Calculated properties

Compound	Symmetry	System	lab value	Functional	Remark	Theoretical band gap [eV]
HfSnO4(110) surface	C2/m	11.3 Å film	-	DFT-PBEsol	-	2.3
tetradymite-type Bi2Se2Te	-	freestanding sheet, 2 layers	bulk Bi2Se2Te (alloy, R-3m): band gap = 0.25 eV (ARPES at 10-80 K)	HSE06@PBE	-	1.2
gallium(III) phosphide (GaP)	R-3m	(11-20) facet, 5.8 Å film	bulk GaP (F-43m): band gap = 2.24 eV (300 K)	PBE0@PBE	-	1.4
chalcopyrite AIS(110) surface	I-42d	4.2 Å film	bulk AgInS2 (tetragonal chalcopyrite, I-42d): band gap = 1.87 eV	DFT (r2SCAN)	-	2.4
SnSSe	Cm	sheet, 2 layers	SnSSe (alloy, P-3m1): band gap = 1.59 eV (nanostructure, diffuse reflectance)	HSE06@PBE	-	1.5
wurtzite ZnTe	P63mc	(11-20) surface, 6.5 Å film	ZnTe (P63mc): optical gap = 3.13 eV (nanostructure, 1.5 nm, (11-20) face, UV-Vis absorption)	HSE06@PBE	-	2.8
Bi2BrI5	Cm	freestanding sheet, 2 layers	-	HSEsol	-	3.0
Ta2AsP	Imm2	(010) surface, 3.4 Å film	-	DFT-PBEsol	doubtful: the gap is so narrow that the bands may be crossed or inverted	0.1